Computed values

1. Ti3Ni4 (space group R-3, No. 148): r2SCAN volume 12.9 Å³/atom [experiment: volume = 13.23 Å³/atom (diffraction)]
2. TaWN2 (space group Pmm2, No. 25), Pmm2 ordered phase, 17% dissimilar pairs: r2SCAN (remark: doubtful: it includes the strain energy of another functional's geometry) formation energy -0.77 eV/atom
3. Ge2CO2 (space group I-4m2), +1% biaxial strain in the (001) plane: r2SCAN+D3(BJ) energy relative to the unstrained cell 2.134 meV/atom, mean in-plane stress, positive in tension 2.976 GPa
4. WMoSe4 (space group P2_1/m, No. 11), uniaxially strained by +1.2% along [100]: LDA energy relative to the unstrained cell 1.783 meV/atom, uniaxial stress, positive in tension 2.299 GPa
5. ZrSnSSe3 (space group P3m1, No. 156), (0001) plane strained biaxially by -1%: HSE06@PBE calculated band gap 1.15 eV
6. MgCdCo2O4 (space group Pm): PBEsol (remark: not the ground state) density of states within about 0.2 eV of the Fermi level 0.424 states/eV per atom, spin polarisation near the Fermi level -94.25 %, largest spin moment on one atom 2.509 μB
7. Ga3Al3NP5 (space group Cm, No. 8): MACE-MPA-0+D3(BJ) (machine-learned potential) formation energy -0.46 eV/atom
8. LaCoO3 (space group Imma): LDA density of states within about 0.2 eV of the Fermi level 0.643 states/eV per atom, largest spin moment on one atom 0.000 μB
9. ZrO2 (space group P4_2/nmc, No. 137), uniaxially strained by +3% along [110]: PBE mean electronic relative permittivity 5.545, long-wavelength refractive index (mean over directions) 2.355 [experiment: ZrO2 (tetragonal, P42/nmc): refractive index = 2.05 (film, visible region, approximate); unstrained ZrO2 (tetragonal, P42/nmc): electronic permittivity = 4.9 (average over directions)]
10. CuCd4As3 (space group P-6m2, No. 187), at 1 GPa: PBEsol lattice constant a 4.713 Å, lattice constant c 8.725 Å, density 7.301 g/cm³, mean distance to the nearest neighbour 2.725 Å
11. Cu2In5 (space group I4/mmm), at 4 GPa: PBE+D3(BJ) density of states within about 0.2 eV of the Fermi level 0.413 states/eV per atom
12. YAl3O6 (space group R3, No. 146): PET-OMat-S (machine-learned potential) bulk modulus 183 GPa